Calculations on Co4SiGe (P-6m2) with WC yield a N(E) within ~0.2 eV of E_F of 0.983 states/eV per atom.

With GFN1-xTB (tight binding), we obtain for Al1 Ga1 In1 P3 (Imm2) a shear modulus (VRH average) of 33.67 GPa and a Young's modulus (Voigt–Reuss–Hill average) of 87.37 GPa.

Calculations on Na2 O4 W1 (Fd-3m) with DFT-r2SCAN yield a cell volume per atom of 13 A^3/atom. In experiments on it, the volume is 13.59 Å³/atom (298 K, diffraction).

With DFT-r2SCAN, we obtain for O8 Ti3 W1 (P2/m) (+1.5% shear, axes [010] and [001]) (remark: doubtful) a N(E) within ~0.4 eV of E_F of 0.388 states/eV per atom.

Calculations on Ni1 P1 V1 (F-43m) with DFT-PBEsol yield a N(E) within ~0.2 eV of E_F of 0.877 states/eV per atom, an average electron speed at the Fermi level of 1.811 10⁵ m/s, a spin polarization P close to the Fermi level of 58.05 % and a maximum atom-resolved spin moment of 1.310 μ_B.

Calculations on cubic BaSnO₃ (Pm-3m) with LAK yield a compression modulus of 157 GPa. Measurements on BaSnO3 (Pm-3m) find a bulk modulus of 145.8 GPa (polycrystal, 95% dense, ultrasonic pulse-echo).

Calculations on wurtzite ZnO (P63mc) (-2% uniaxial strain along [1-100]) with SevenNet-l3i5 (machine-learned potential) yield a cell volume per atom of 12 A^3/atom. Experimentally, unstrained ZnO (P63mc) has a volume of 11.90 Å³/atom (293 K, diffraction).

With AM05, we obtain for Mn3CuF8 (P2/m) a formation energy from the elements of -2.2 eV per atom.

With DFT-r2SCAN, we obtain for Hf1 O8 Ti2 Zr1 (P2) a cell volume per atom of 11 A^3/atom.

With DFT-PBEsol, we obtain for Mo3 N4 W1 (P2/m) (uniaxial strain ε = +0.5% along [010]) a N(E) within ~0.2 eV of E_F of 0.436 states/eV per atom, an energy difference ΔE with respect to the unstrained lattice of 0.312 meV/atom and a longitudinal stress in uniaxial tension (+) or compression (−) of 2.483 GPa.

Calculations on Cd1 Se1 Te1 Zn1 (R3m) with Stillinger-Weber (force field) yield a cell volume per atom of 28 A^3/atom.

Calculations on cubic PbTiO₃ (Pm-3m) (relaxed from Pm-3m) with GW (G₀W₀@PBEsol) yield a calculated band-gap energy of 3.1 eV.

With SCAN, we obtain for B2 RhFe (Pm-3m) a cell volume per atom of 13 A^3/atom. Experiment gives RhFe (Pm-3m) a volume of 13.41 Å³/atom (diffraction).

Calculations on La1 O3 Y1 (P3m1) with DFT-PBE yield a lattice constant a of 3.812 angstrom, a lattice parameter c of 6.047 angstrom, a calculated density of 6.018 g/cm3 and an average distance from each atom to its closest neighbor of 2.333 angstrom.

Calculations on dolomite-type CaB₂SnO₆ (P = 6 GPa) with optB88-vdW yield a cell volume per atom of 11 A^3/atom. When CaB2SnO6 (R-3) at ambient pressure is measured, the volume is 10.96 Å³/atom (diffraction).

With DFT-PBE, we obtain for Al2 C3 N3 Nb8 (P-3m1) (uniaxial strain ε = +1.5% along [0001]) a cell volume per atom of 13 A^3/atom.